Computed values

We ran CHGNet 0.3.0 (machine-learned potential) on Hf2N (space group #136) (+1% [001] uniaxial strain) and found that its volume is 16 Å³ per atom. When ordered Sn0.75Si0.25 (space group #115) (-4.5% (100) biaxial strain) is calculated with GFN1-xTB (tight binding), the volume is 29 Å³ per atom. We ran WC on SnSi4 (space group R3m) and found that its volume is 23 Å³ per atom. We ran MACE-MPA-0 (machine-learned potential) on ordered PdGe0.5Si0.5 (space group #26) (+2% [001] uniaxial strain) and found that its volume is 16 Å³ per atom. We ran DFT (PBE) on ordered In0.5Al0.5P0.5Sb0.5 (space group #25) (-1.5% (010) biaxial strain) and found that its volume is 27 Å³ per atom. When BaSrTi2O6 (space group Pmm2) (at 9 GPa) is calculated with rigid-ion Morse (force field), the volume is 12 Å³ per atom. We ran SevenNet-l3i5 (machine-learned potential) on cubic CsPbBr3 (space group Pm-3m) (-2.4% uniaxial strain along [111]) and found that its volume is 43 Å³ per atom. When unstrained CsPbBr3 (Pm-3m) is measured, the volume is 40.45 Å³/atom (diffraction). When TiMoGe2 (space group #187) (+0.8% (0001) biaxial strain) is calculated with optB88-vdW, the volume is 17 Å³ per atom. When FePd (space group #166) is calculated with DFT (PBE), the volume is 14 Å³ per atom. When ordered InTe0.25Se0.375S0.375 (space group #156) is calculated with revPBE+D3(BJ), the volume is 29 Å³ per atom. We ran revPBE+D3(BJ) on ordered Mg0.5Zn0.5O (space group #166) (-1% (0001) biaxial strain) and found that its volume is 9 Å³ per atom. When ordered PtGe0.25Si0.75 (space group #6) (+0.5% [010] uniaxial strain) is calculated with MACE-MPA-0 (machine-learned potential), the volume is 16 Å³ per atom. When ordered Sn0.5Ge0.5S (space group #160) is calculated with PET-OMAD-S (machine-learned potential), the volume is 21 Å³ per atom. When ordered Sn0.1Si0.4Ge0.5 (space group #119) is calculated with PET-OMAD-S (machine-learned potential), the volume is 23 Å³ per atom. When WNbMo2 (space group #12) is calculated with PET-OMat-S (machine-learned potential), the volume is 16 Å³ per atom. We ran PET-OMat-S (machine-learned potential) on umangite (Cu3Se2) and found that its volume is 18 Å³ per atom. When it is measured, the volume is 17.54 Å³/atom (diffraction). When GeSn2N4 (space group #6) (at a pressure of 4 GPa) is calculated with DFT (PBEsol), the volume is 14 Å³ per atom. When Sc5AlN6 (space group C2/m) (-0.5% biaxial strain in the (001) plane) is calculated with DFT (PBEsol), the volume is 11 Å³ per atom. When GdCuSn (space group P63mc) is calculated with DFT (PBE), the volume is 22 Å³ per atom. We ran RPBE on ordered CdS0.75Se0.25 (space group #156) and found that its volume is 28 Å³ per atom. When wurtzite MgO (space group P63mc) is calculated with DFT (PBEsol), the volume is 12 Å³ per atom. Experimentally, MgO (Fm-3m) has a volume of 9.34 Å³/atom (diffraction). When ordered Zr0.5Ti0.5VO4 (space group #8) is calculated with DFT (PBEsol), the volume is 12 Å³ per atom. We ran PBE+D3(BJ) on As2Se3 (space group R-3m) and found that its volume is 22 Å³ per atom. As measured, As2Se3 (P21/c) has a volume of 25.62 Å³/atom (diffraction). We ran DFT (r2SCAN) on Co2ZrSi2 (space group #139) and found that its volume is 13 Å³ per atom.